{"formula": "anatase (TiO2)", "case": "under 3 GPa", "xc": "DFT (LDA)", "mean atomic volume [Å³/atom]": 10.9, "measured": "TiO2 (I41/amd) at ambient pressure: volume 11.17 Å³/atom (diffraction)"}
{"formula": "ordered Cd0.5Zn0.5Te", "sg": "P-4m2", "xc": "PET-OMAD-S (machine-learned potential)", "bulk modulus B [GPa]": 43}
{"formula": "KO3Cl phase II", "sg": "R3m", "xc": "PBE+D3", "formation enthalpy [eV/atom]": -0.93, "measured": "KO3Cl (monoclinic, P21/m): formation enthalpy -93.5 kcal/mol (298 K)"}
{"formula": "hcp Lu", "case": "uniaxial [0001] strain of -1%", "xc": "PET-OMAD-S (machine-learned potential)", "lowest zone-center optical phonon frequency (negative if imaginary) [cm-1]": 66.68}
{"formula": "rock salt MgS", "sg": "Fm-3m", "case": "uniaxial [110] strain of +3%", "xc": "DFT-PBE", "mean atomic volume [Å³/atom]": 18.1, "measured": "unstrained MgS (Fm-3m): volume 17.61 Å³/atom (diffraction)"}
{"formula": "ordered KI0.5Br0.5", "sg": "P4/mmm", "xc": "DFT-PBE", "ΔH_mix relative to KI (Fm-3m) and KBr (Fm-3m) [meV atom⁻¹]": 16.10}
{"formula": "CsCl-type PdCu", "case": "ε_biax = +3% in the (110) plane, all other strains zero", "xc": "DFT-PBEsol", "computed bandgap [eV]": 0.00, "measured": "unstrained PdCu (Pm-3m): band gap 0 eV (metallic, no gap)"}
{"formula": "NaCl-type SrSe", "case": "biaxially strained by -1.5% in the (001) plane", "xc": "DFT-r2SCAN", "mean atomic volume [Å³/atom]": 30.1, "measured": "unstrained SrSe (Fm-3m): volume 30.23 Å³/atom (diffraction)"}
{"formula": "InAl2N3", "sg": "P3m1", "case": "ε_biax = +3% in the (0001) plane, all other strains zero", "xc": "DFT-HSE06", "computed bandgap [eV]": 2.26}
{"formula": "Ge", "xc": "GFN1-xTB (tight binding)", "density of states N(E) averaged over approximately EF ± 0.2 eV [states/eV per atom]": 0.023, "total energy per atom referenced to the hexagonal diamond (lonsdaleite) phase [meV atom⁻¹]": -7.55}
{"formula": "MoVC", "sg": "P3m1", "case": "using the TaVC cell parameters", "xc": "DFT-r2SCAN", "density of states N(E) averaged over approximately EF ± 0.2 eV [states/eV per atom]": 0.524, "Fermi velocity averaged over the Fermi surface [10⁵ m/s]": 4.467, "Voigt–Reuss–Hill shear modulus [GPa]": 128.1, "E_VRH [GPa]": 312.2, "elastic modulus C11 [GPa]": 419.3, "elastic modulus C12 [GPa]": 74.60}
{"formula": "wurtzite AlN", "sg": "P63mc", "case": "-1% biaxial strain in the (0001) plane", "xc": "DFT-PBEsol", "remark": "doubtful", "directional harmonic mean hole mass ⟨1/mh*⟩⁻¹ [m₀]": 0.760}
{"formula": "NaNbS2", "sg": "P6_3/mmc", "xc": "PET-MAD-S 1.6 (machine-learned potential)", "directionally averaged lattice thermal conductivity κL at 300 K [W/m-K]": 14.10, "in-plane (⊥ c) lattice thermal conductivity at 300 K [W/m-K]": 18.76, "phonon thermal conductivity along the c-axis at 300 K [W/m-K]": 4.787, "κl,avg (300 K, no isotope scattering) [W/m-K]": 14.17}
{"formula": "blue gold (AuIn2)", "xc": "DFT-PBE", "elastic modulus C44 [GPa]": 18.74, "Voigt-Reuss-Hill Poisson ratio ν_VRH": 0.349, "longitudinal sound speed in the polycrystalline material [km s⁻¹]": 2.834, "transverse sound velocity vt of the polycrystalline aggregate [km s⁻¹]": 1.363, "Debye temperature from elastic wave velocities [K]": 156.1, "measured": "Debye temperature 187 K (CaF2 type, calorimetric, extrapolated to 0 K)"}
{"formula": "full-Heusler ZrNi2Sn", "xc": "DFT-PBEsol", "density ρ [g/cm^3]": 8.995, "nearest-neighbor distance averaged over all atoms [angstrom]": 2.697, "a [angstrom]": 6.229, "mean bond length between the Zr site and its 8 nearest neighbours [angstrom]": 2.697, "measured": "density 8.82 g/cm³ (MnCu2Al type (Heusler), X-ray density, X-ray powder diffraction), a = 6.276 Å (diffraction)"}
{"formula": "TaHf2N3", "sg": "P-6m2", "case": "on the lattice of TaNb2N3", "xc": "DFT-r2SCAN", "bulk resistivity at room temperature [micro-ohm cm]": 36.8}
{"formula": "Zr2TiC3", "sg": "P-3m1", "xc": "DFT-PBEsol", "remark": "doubtful", "ab-plane unscreened plasma frequency [eV]": 3.223}
{"formula": "NaZnSb", "sg": "P4/nmm", "case": "-1% biaxial strain in the (001) plane", "xc": "DFT-PBEsol", "ρλ along the c-axis [10⁻¹⁶ Ω m²]": 365.1, "strain energy per atom [meV atom⁻¹]": 1.038, "average of the two in-plane principal stresses (tension taken as positive) [GPa]": -0.794}
{"formula": "InAl2BN4", "sg": "P-42m", "case": "uniaxial [001] strain of +1%", "xc": "DFT-PBEsol", "mean atomic volume [Å³/atom]": 10.2}
{"formula": "SnGeO4", "sg": "I-4m2", "case": "-1.5% biaxial strain in the (100) plane", "xc": "DFT-PBEsol", "Voigt–Reuss–Hill shear modulus [GPa]": 62.40, "E_VRH [GPa]": 167.4, "strain energy per atom [meV atom⁻¹]": 5.849, "average of the two in-plane principal stresses (tension taken as positive) [GPa]": -5.076, "Voigt-Reuss-Hill Poisson ratio ν_VRH": 0.342}
{"formula": "HfNiGe", "sg": "F-43m", "case": "-1.2% biaxial strain in the (001) plane", "xc": "DFT-r2SCAN", "directional harmonic mean hole mass ⟨1/mh*⟩⁻¹ [m₀]": 0.480, "strain energy per atom [meV atom⁻¹]": 4.815, "average of the two in-plane principal stresses (tension taken as positive) [GPa]": -3.822}
{"formula": "ordered ZnS0.5Se0.5", "sg": "P3m1", "case": "biaxially strained by -1.5% in the (0001) plane", "xc": "DFT-PBEsol", "bulk modulus B [GPa]": 78}
{"formula": "Heusler ScNi2Sn", "sg": "Fm-3m", "xc": "DFT-PBEsol", "mean atomic volume [Å³/atom]": 14.7, "measured": "volume 15.10 Å³/atom (diffraction)"}
{"formula": "TlInS2-II", "sg": "R-3m", "xc": "DFT (LDA)", "mean atomic volume [Å³/atom]": 23.0, "measured": "volume 23.39 Å³/atom (diffraction)"}